γ-CuI (space group #216) by PBE => volume 29.1 A^3/atom; vs experiment: volume = 29.08 Å³/atom (diffraction)
BaMg2Sb2 (space group P-3m1) by rev-vdW-DF2 => volume 33.3 A^3/atom; vs experiment: volume = 31.92 Å³/atom (diffraction)
defect chalcopyrite CdGa2Te4 (space group #82) by PBEsol => density 5.763 g/cm³, ⟨dNN⟩ 2.659 Å, unit-cell edge length a 6.103 Å, lattice parameter c 11.79 Å, mean interatomic distance between gallium and its 4 nearest neighbouring atoms 2.638 Å; vs experiment: density = 5.77 g/cm³ (defect chalcopyrite), a = 6.093, c = 11.81 Å (thiogallate)
rutile IrO2, biaxial ε∥ = +2.4%, (001) plane by r²SCAN => DOS near EF (about ±0.2 eV) 0.510 states/eV per atom, elastic strain energy 17.36 meV/atom, average in-plane stress (tensile positive) 10.46 GPa
ZnTe (space group F-43m), +3% biaxial strain in the (001) plane by PBEsol => density 5.616 g/cm³, ⟨dNN⟩ 2.649 Å, minimum first-shell distance around Te 2.649 Å, distance from tellurium to the furthest atom in its first coordination sphere 2.649 Å, strain along the (001) plane normal -3.542 %; vs experiment: unstrained ZnTe (zincblende, F-43m): density = 5.636 g/cm³
rock-salt BaTe (space group Fm-3m), at 2 GPa by GW (G0W0@PBE) => calculated direct gap Eg,dir 2.672 eV
GaAuPdSn (space group #156) by PBEsol (remark: without LO-TO splitting) => highest optical phonon frequency at Γ 179 cm-1
WSiN2 (space group #156) by PET-OMAD-S (machine-learned potential) => polycrystalline shear modulus in the Voigt-Reuss-Hill approximation 136.1 GPa, Young's modulus (Voigt–Reuss–Hill average) 350.1 GPa, elastic stiffness constant C11 494.4 GPa, elastic stiffness constant C12 226.7 GPa, elastic stiffness constant C13 139.0 GPa, elastic stiffness constant C33 467.4 GPa